Relaxed structures from a DFT study of interstitial Co in TiO2 (P42/mnm)

They can include metastable forms and reference structures, such as a clean host or a free molecule. Learned potentials proposed many of the starting structures, and made any amorphous part.

A periodic cell (CoO52Ti26, charge +1, net moment 2 μB), relaxed in DD-RSH-CAM with forces of up to 0.17 eV/Å left:
79
Lattice="9.1927 0 -2.9531 0 4.5963 -8.8593 4.5963 9.1927 0" pbc="T T T"
O 10.136 12.874 -10.45
O 8.265 10.038 -10.355
O 8.239 5.472 -10.307
Ti 6.836 6.948 -10.335
O 10.099 8.355 -10.308
Ti 11.442 11.424 -10.284
Co 2.34 4.62 -8.852
Ti 9.304 4.637 -8.905
O 10.587 6.036 -8.872
O 1.299 6.213 -8.853
O 3.202 7.804 -8.854
O 7.799 7.813 -8.855
O 5.971 10.592 -8.851
O 12.374 12.356 -8.869
Ti 4.835 4.486 -8.849
O 6.048 6.059 -8.847
Ti 9.197 9.133 -8.809
Ti 4.572 9.204 -8.842
O 10.562 10.627 -8.836
O 7.903 12.171 -8.847
O 0.939 3.8 -7.464
O 3.634 5.441 -7.386
O 8.298 5.501 -7.395
Ti 6.897 6.909 -7.385
O 5.492 8.325 -7.37
O 10.095 8.315 -7.376
O 3.687 10.067 -7.369
O 12.909 10.084 -7.357
Ti 6.938 11.323 -7.361
Ti 11.577 11.491 -7.377
Ti 2.264 7.034 -7.349
O 8.277 10.03 -7.345
O 5.557 3.702 -7.245
Ti 9.105 4.6 -5.971
O 3.171 3.169 -5.914
O 7.804 3.186 -5.891
Ti 4.549 4.614 -5.949
O 5.975 6.04 -5.906
O 10.582 6.019 -5.921
O 3.201 7.809 -5.883
O 7.789 7.78 -5.877
Ti 4.601 9.187 -5.888
O 5.985 10.597 -5.888
O 10.594 10.594 -5.888
Ti 9.266 9.196 -5.837
O 10.089 3.765 -4.457
Ti 6.885 6.928 -4.481
O 12.831 10.062 -4.455
Ti 2.317 2.313 -4.438
Ti 6.778 2.341 -4.403
O 0.88 3.724 -4.449
O 5.466 3.711 -4.417
O 3.686 5.498 -4.417
O 8.274 5.486 -4.431
Ti 11.398 6.834 -4.436
Ti 2.354 6.915 -4.372
O 5.489 8.314 -4.405
O 10.066 8.284 -4.419
O 8.286 10.086 -4.427
O 3.178 3.212 -2.972
O 7.794 3.186 -2.962
Ti 4.574 4.637 -2.955
Ti 9.127 4.602 -2.986
O 10.574 5.971 -2.954
O 12.347 7.74 -2.962
Ti 13.437 9.174 -2.953
O 1.389 1.441 -2.935
O 5.975 1.439 -2.937
O 5.969 6 -2.947
O 3.197 7.762 -2.931
O 7.759 7.767 -2.929
Ti 4.661 9.223 -2.909
Ti 9.084 9.186 -2.89
O 3.634 0.841 -1.455
Ti 2.233 2.463 -1.495
O 5.484 3.723 -1.472
O 3.677 5.468 -1.471
Ti 6.907 6.747 -1.509
O 5.539 8.395 -1.384

A periodic cell (CoO52Ti26, charge +5, net moment 2 μB), relaxed in DD-RSH-CAM:
79
Lattice="9.1927 0 -2.9531 0 4.5963 -8.8593 4.5963 9.1927 0" pbc="T T T"
Ti 6.87 6.992 -10.378
O 10.111 12.919 -10.367
O 8.253 5.474 -10.291
O 10.08 8.321 -10.332
O 8.285 10.071 -10.326
Ti 11.493 11.399 -10.283
Co 2.288 4.6 -8.853
Ti 4.932 4.602 -8.863
O 10.597 6.049 -8.852
O 1.313 6.095 -8.854
O 6.013 6.052 -8.853
O 3.183 7.812 -8.852
O 7.797 7.816 -8.856
Ti 4.588 9.197 -8.851
O 5.987 10.58 -8.852
O 7.858 12.298 -8.851
O 12.403 12.357 -8.873
Ti 9.266 4.715 -8.816
Ti 9.211 9.148 -8.824
O 10.596 10.599 -8.834
O 1.082 3.85 -7.581
O 3.497 5.351 -7.58
O 8.319 5.5 -7.409
Ti 6.916 6.964 -7.367
O 5.495 8.32 -7.374
O 10.095 8.311 -7.36
O 3.697 10.067 -7.367
O 8.292 10.059 -7.369
Ti 11.567 11.516 -7.396
O 5.531 3.734 -7.342
Ti 11.515 6.91 -7.304
Ti 2.278 7.058 -7.325
O 12.915 10.08 -7.342
Ti 6.905 11.326 -7.349
O 3.183 3.158 -5.908
O 7.786 3.193 -5.897
Ti 4.539 4.515 -5.868
Ti 9.123 4.56 -5.924
O 5.958 6.032 -5.938
O 10.591 6.014 -5.905
O 3.218 7.787 -5.898
O 7.774 7.782 -5.894
Ti 4.617 9.155 -5.902
Ti 9.242 9.233 -5.876
O 5.974 10.612 -5.898
O 10.579 10.603 -5.902
O 5.448 3.714 -4.456
Ti 6.848 6.88 -4.499
O 12.833 10.062 -4.456
Ti 2.287 2.296 -4.421
Ti 6.798 2.279 -4.404
O 0.89 3.723 -4.439
O 10.073 3.738 -4.43
O 3.687 5.481 -4.443
O 8.269 5.485 -4.439
Ti 11.45 6.833 -4.433
O 5.485 8.315 -4.403
O 10.045 8.296 -4.391
O 8.281 10.073 -4.407
O 7.769 3.197 -2.965
Ti 9.151 4.647 -2.976
Ti 9.096 9.076 -2.983
Ti 4.631 9.274 -2.975
O 1.392 1.445 -2.938
O 5.963 1.439 -2.925
O 3.197 3.184 -2.948
Ti 4.554 4.641 -2.941
O 5.955 6.008 -2.948
O 10.568 5.981 -2.943
O 7.767 7.746 -2.945
O 12.351 7.744 -2.946
O 3.216 7.765 -2.908
Ti 13.432 9.195 -2.934
Ti 2.268 2.469 -1.497
O 5.474 3.728 -1.478
O 3.676 5.476 -1.472
Ti 6.894 6.737 -1.521
O 3.494 0.754 -1.265
O 5.673 8.444 -1.268

A periodic cell (CoO52Ti26, charge +2, net moment 3 μB), relaxed in DD-RSH-CAM with forces of up to 0.17 eV/Å left:
79
Lattice="9.1927 0 -2.9531 0 4.5963 -8.8593 4.5963 9.1927 0" pbc="T T T"
Ti 6.903 6.989 -10.386
O 8.296 10.044 -10.355
O 10.145 12.905 -10.363
O 8.265 5.489 -10.312
O 10.114 8.35 -10.321
Ti 11.506 11.406 -10.289
Co 2.31 4.6 -8.861
Ti 4.952 4.61 -8.858
Ti 9.326 4.627 -8.916
O 6.059 6.036 -8.857
O 10.628 6.028 -8.886
O 1.313 6.209 -8.865
O 3.218 7.815 -8.864
O 7.818 7.814 -8.86
Ti 4.608 9.197 -8.861
O 5.999 10.579 -8.858
O 7.904 12.185 -8.857
O 12.407 12.357 -8.875
Ti 9.234 9.154 -8.816
O 10.607 10.597 -8.845
O 0.94 3.791 -7.471
O 3.681 5.418 -7.47
O 5.561 3.73 -7.351
O 8.326 5.509 -7.405
Ti 6.964 6.951 -7.36
Ti 2.275 7.059 -7.363
O 5.515 8.322 -7.38
O 10.112 8.304 -7.376
O 8.308 10.029 -7.354
O 3.712 10.074 -7.379
O 12.934 10.086 -7.368
Ti 6.977 11.315 -7.371
Ti 11.623 11.465 -7.388
Ti 4.543 4.592 -5.955
Ti 9.117 4.605 -5.979
O 3.195 3.171 -5.927
O 7.806 3.198 -5.909
O 6.002 6.032 -5.921
O 10.605 6.017 -5.928
O 3.223 7.804 -5.903
O 7.804 7.781 -5.887
Ti 4.634 9.17 -5.898
O 6.016 10.591 -5.892
O 10.603 10.599 -5.907
Ti 9.29 9.194 -5.835
O 0.899 3.717 -4.454
O 10.101 3.768 -4.462
O 3.715 5.489 -4.45
Ti 11.445 6.848 -4.456
Ti 6.867 6.894 -4.472
O 12.848 10.067 -4.465
Ti 2.309 2.303 -4.431
Ti 6.787 2.332 -4.428
O 5.476 3.71 -4.448
O 8.297 5.494 -4.439
Ti 2.35 6.903 -4.391
O 5.501 8.308 -4.413
O 10.083 8.289 -4.411
O 8.317 10.08 -4.409
O 3.2 3.207 -2.971
O 7.803 3.2 -2.972
Ti 4.583 4.627 -2.964
Ti 9.177 4.643 -2.999
O 5.994 5.993 -2.96
O 10.592 5.985 -2.955
O 12.35 7.762 -2.959
Ti 13.457 9.188 -2.958
O 1.426 1.434 -2.936
O 6.003 1.441 -2.941
O 3.215 7.765 -2.941
O 7.781 7.77 -2.929
Ti 4.674 9.204 -2.907
Ti 9.083 9.17 -2.9
Ti 2.24 2.483 -1.492
O 5.505 3.724 -1.484
O 3.701 5.476 -1.483
Ti 6.944 6.737 -1.499
O 3.68 0.815 -1.391
O 5.535 8.38 -1.393

A periodic cell (CoO52Ti26, charge +3, net moment 4 μB), relaxed in HSE06 with forces of up to 0.19 eV/Å left:
79
Lattice="9.1927 0 -2.9531 0 4.5963 -8.8593 4.5963 9.1927 0" pbc="T T T"
Ti 6.914 6.997 -10.402
O 10.142 12.906 -10.372
O 8.267 5.488 -10.303
O 10.126 8.334 -10.326
O 8.284 10.059 -10.35
Ti 11.495 11.398 -10.273
Co 2.31 4.6 -8.861
Ti 4.988 4.624 -8.86
Ti 9.353 4.666 -8.905
O 10.628 6.028 -8.887
O 1.346 6.121 -8.865
O 6.061 6.057 -8.859
O 3.222 7.804 -8.861
O 7.831 7.82 -8.866
Ti 4.607 9.198 -8.861
O 5.995 10.59 -8.861
O 7.871 12.272 -8.858
O 12.41 12.351 -8.879
Ti 9.246 9.139 -8.808
O 10.597 10.601 -8.84
O 0.982 3.812 -7.503
O 3.639 5.392 -7.497
O 8.331 5.504 -7.416
Ti 6.973 6.979 -7.37
O 5.53 8.329 -7.383
O 10.12 8.306 -7.378
O 8.297 10.045 -7.366
O 3.704 10.065 -7.376
O 12.934 10.082 -7.361
Ti 6.943 11.29 -7.353
Ti 11.629 11.485 -7.399
O 5.562 3.728 -7.343
Ti 2.303 7.082 -7.33
Ti 9.102 4.591 -5.989
O 3.197 3.17 -5.927
O 7.811 3.198 -5.91
Ti 4.526 4.566 -5.947
O 5.991 6.037 -5.935
O 10.6 6.014 -5.923
O 3.242 7.796 -5.893
O 7.809 7.783 -5.893
Ti 4.626 9.172 -5.895
O 5.998 10.601 -5.89
O 10.599 10.599 -5.906
Ti 9.306 9.207 -5.826
O 5.475 3.715 -4.455
Ti 6.85 6.887 -4.517
O 12.848 10.07 -4.473
Ti 2.309 2.304 -4.431
Ti 6.781 2.312 -4.416
O 0.913 3.717 -4.446
O 10.113 3.752 -4.45
O 3.704 5.488 -4.449
O 8.289 5.492 -4.438
Ti 11.435 6.82 -4.446
O 5.513 8.31 -4.414
O 10.079 8.293 -4.4
O 8.304 10.081 -4.416
Ti 2.367 6.91 -4.346
O 3.219 3.196 -2.972
O 7.812 3.196 -2.976
Ti 4.591 4.626 -2.967
Ti 9.165 4.657 -3.008
O 5.975 6.002 -2.97
O 12.348 7.741 -2.956
Ti 13.421 9.174 -2.955
O 1.424 1.435 -2.936
O 5.999 1.446 -2.937
O 10.578 5.978 -2.95
O 3.226 7.76 -2.928
O 7.781 7.769 -2.928
Ti 9.055 9.132 -2.911
Ti 4.692 9.23 -2.915
Ti 2.274 2.508 -1.51
O 5.513 3.733 -1.487
O 3.687 5.468 -1.48
Ti 6.916 6.714 -1.532
O 3.638 0.793 -1.359
O 5.577 8.406 -1.366

A periodic cell (CoO52Ti26, charge +3), relaxed in DD-RSH-CAM with forces of up to 0.14 eV/Å left:
79
Lattice="9.1927 0 -2.9531 0 4.5963 -8.8593 4.5963 9.1927 0" pbc="T T T"
Ti 6.895 6.994 -10.393
O 10.137 12.922 -10.372
O 8.273 5.472 -10.303
O 10.112 8.334 -10.332
O 8.298 10.059 -10.344
Ti 11.514 11.402 -10.282
Co 2.31 4.6 -8.862
Ti 4.928 4.608 -8.87
O 6.032 6.046 -8.859
O 10.616 6.049 -8.866
O 1.341 6.131 -8.86
O 3.216 7.81 -8.861
O 7.821 7.806 -8.865
Ti 4.608 9.198 -8.86
O 6.001 10.584 -8.862
O 7.875 12.263 -8.863
O 12.424 12.347 -8.876
Ti 9.309 4.707 -8.848
Ti 9.217 9.141 -8.832
O 10.616 10.607 -8.845
O 1.089 3.853 -7.564
O 3.532 5.349 -7.561
O 5.554 3.737 -7.353
O 8.343 5.497 -7.422
Ti 2.295 7.032 -7.354
Ti 6.946 6.954 -7.365
O 5.523 8.327 -7.383
O 10.119 8.32 -7.373
O 3.712 10.066 -7.378
O 8.305 10.05 -7.368
Ti 6.924 11.347 -7.375
Ti 11.6 11.499 -7.407
O 12.942 10.08 -7.346
O 3.21 3.16 -5.915
O 7.812 3.193 -5.914
Ti 4.543 4.526 -5.907
Ti 9.136 4.56 -5.939
O 5.983 6.033 -5.943
O 10.613 6.03 -5.918
O 3.241 7.786 -5.91
O 7.795 7.768 -5.898
Ti 4.635 9.155 -5.902
Ti 9.271 9.239 -5.876
O 6 10.615 -5.907
O 10.597 10.605 -5.902
O 0.92 3.725 -4.451
O 5.468 3.717 -4.47
O 3.707 5.483 -4.451
Ti 11.461 6.848 -4.453
Ti 6.865 6.869 -4.504
O 12.855 10.06 -4.463
Ti 2.309 2.304 -4.432
Ti 6.811 2.296 -4.408
O 10.104 3.748 -4.449
O 8.291 5.478 -4.443
Ti 2.352 6.925 -4.359
O 5.51 8.314 -4.412
O 10.066 8.301 -4.394
O 8.297 10.072 -4.412
O 3.217 3.183 -2.956
O 7.794 3.189 -2.97
Ti 4.58 4.644 -2.957
Ti 9.196 4.655 -2.982
O 5.976 6.011 -2.954
O 10.588 5.991 -2.951
O 7.794 7.749 -2.95
O 12.377 7.751 -2.956
Ti 9.097 9.091 -2.965
Ti 4.679 9.269 -2.952
O 1.41 1.445 -2.947
O 5.986 1.452 -2.94
O 3.234 7.765 -2.919
Ti 13.482 9.19 -2.944
Ti 2.293 2.452 -1.487
O 5.505 3.732 -1.485
O 3.694 5.471 -1.48
Ti 6.925 6.762 -1.509
O 3.531 0.752 -1.301
O 5.683 8.45 -1.305

A periodic cell (CoO52Ti26, charge +3, net moment 4 μB), relaxed in DD-RSH-CAM with forces of up to 0.14 eV/Å left:
79
Lattice="9.1927 0 -2.9531 0 4.5963 -8.8593 4.5963 9.1927 0" pbc="T T T"
Ti 6.91 7.002 -10.397
O 10.14 12.906 -10.366
O 8.269 5.488 -10.309
O 10.121 8.338 -10.33
O 8.289 10.055 -10.346
Ti 11.499 11.393 -10.278
Co 2.31 4.6 -8.861
Ti 4.988 4.632 -8.862
Ti 9.342 4.672 -8.904
O 10.63 6.036 -8.889
O 1.367 6.133 -8.865
O 6.069 6.059 -8.86
O 3.214 7.813 -8.863
O 7.83 7.821 -8.864
Ti 4.607 9.198 -8.861
O 6.002 10.581 -8.86
O 7.85 12.261 -8.857
O 12.403 12.344 -8.878
Ti 9.242 9.14 -8.809
O 10.605 10.597 -8.838
O 0.981 3.825 -7.508
O 3.64 5.38 -7.504
O 5.561 3.729 -7.35
O 8.339 5.503 -7.421
Ti 6.972 6.974 -7.367
O 5.525 8.327 -7.382
O 10.116 8.309 -7.373
O 8.302 10.044 -7.362
O 3.709 10.066 -7.375
O 12.942 10.079 -7.357
Ti 6.941 11.292 -7.353
Ti 11.621 11.482 -7.396
Ti 2.3 7.083 -7.333
Ti 9.108 4.586 -5.983
O 3.196 3.163 -5.927
O 7.811 3.196 -5.912
Ti 4.53 4.562 -5.946
O 6 6.04 -5.935
O 10.605 6.016 -5.924
O 3.236 7.797 -5.895
O 7.804 7.782 -5.891
Ti 4.63 9.166 -5.894
O 6.004 10.598 -5.891
O 10.599 10.601 -5.904
Ti 9.3 9.213 -5.832
O 0.911 3.721 -4.453
O 5.468 3.718 -4.459
O 10.108 3.753 -4.454
O 3.709 5.486 -4.452
Ti 6.859 6.885 -4.508
O 12.848 10.069 -4.466
Ti 2.309 2.304 -4.432
Ti 6.79 2.314 -4.419
O 8.293 5.489 -4.443
Ti 11.435 6.827 -4.45
Ti 2.358 6.911 -4.355
O 5.508 8.311 -4.41
O 10.07 8.294 -4.395
O 8.306 10.076 -4.41
O 3.212 3.199 -2.972
O 7.805 3.201 -2.978
Ti 4.586 4.632 -2.967
Ti 9.171 4.655 -3.006
O 5.981 6 -2.968
O 10.579 5.976 -2.951
O 12.34 7.739 -2.956
Ti 13.421 9.166 -2.953
O 1.424 1.442 -2.936
O 6.007 1.454 -2.938
O 3.217 7.757 -2.927
O 7.78 7.761 -2.927
Ti 9.066 9.126 -2.912
Ti 4.689 9.234 -2.915
Ti 2.276 2.506 -1.51
O 5.508 3.732 -1.488
O 3.692 5.47 -1.481
Ti 6.92 6.712 -1.529
O 3.639 0.78 -1.355
O 5.576 8.418 -1.359
